| compound | space group | case | measured | theory | remark | result |
|---|---|---|---|---|---|---|
| BaZnF4 (barium zinc fluoride) | R-3m | under 15 GPa | BaZnF4 (Cmc21) at ambient pressure: volume = 14.79 Å³/atom (50 K, diffraction) | LDA | - | V/N 11.7 Å³ per atom |
| Zn4InScO7 | P63/mmc | - | - | r²SCAN | - | lattice constant a 3.349 angstrom; lattice parameter c 33.22 angstrom; volumetric mass density 5.489 g/cm³; average nearest-neighbor distance 1.986 angstrom; distance from zinc to the closest atom in its first coordination shell 1.958 angstrom; maximum distance from Zn to its first-shell neighbors 2.027 angstrom |
| NiAs-type PtSn | - | -1% axial strain in the [0001] direction | unstrained PtSn (P63/mmc): volume = 19.81 Å³/atom (diffraction) | GGA-PBEsol | - | V/N 20.0 Å³ per atom |
| RuCoNi2Si8 | Cmmm | under 8 GPa | - | GGA-PBE | - | density of states within about 0.4 eV of the Fermi energy 0.258 states/eV per atom |
| ZrWMo4N6 | P3m1 | +1.5% axial strain in the [1-100] direction | - | r²SCAN | - | calculated bandgap 0.00 eV |
| HfZr3O8 | P-4m2 | -0.8% equibiaxial strain in (001) | - | SevenNet-0 (machine-learned potential) | - | V/N 11.5 Å³ per atom |
| NbP (niobium monophosphide) | I41md | +0.5% equibiaxial strain in (001) | - | GGA-PBEsol | - | wavenumber of the lowest-lying optical phonon at the Brillouin zone centre (negative if imaginary) 180.9 1/cm |
| HfTaNbZrO8 | Cmm2 | +1% uniaxial strain along [100] | - | GGA-PBE | doubtful | density of states within about 0.4 eV of the Fermi energy 0.502 states/eV per atom |
| Mo2Si5C7 | R3m | (0001) biaxial strain, ε∥ = +3%, ε⊥ = 0 | - | LAK | - | density of states within about 0.4 eV of the Fermi energy 0.252 states/eV per atom |
| anti-Ruddlesden-Popper Ba4Sb2O | - | - | volume = 33.55 Å³/atom (diffraction) | GGA-PBE | - | V/N 36.8 Å³ per atom |
| Pd3As | I-4 | - | - | LDA | - | density of states within about 0.4 eV of the Fermi energy 0.416 states/eV per atom |
| Cs2ZrBr3I3 | R3m | (0001) biaxial strain, ε∥ = +3%, ε⊥ = 0 | - | GGA-PBEsol | doubtful | average electron effective mass 1.39 m_0 |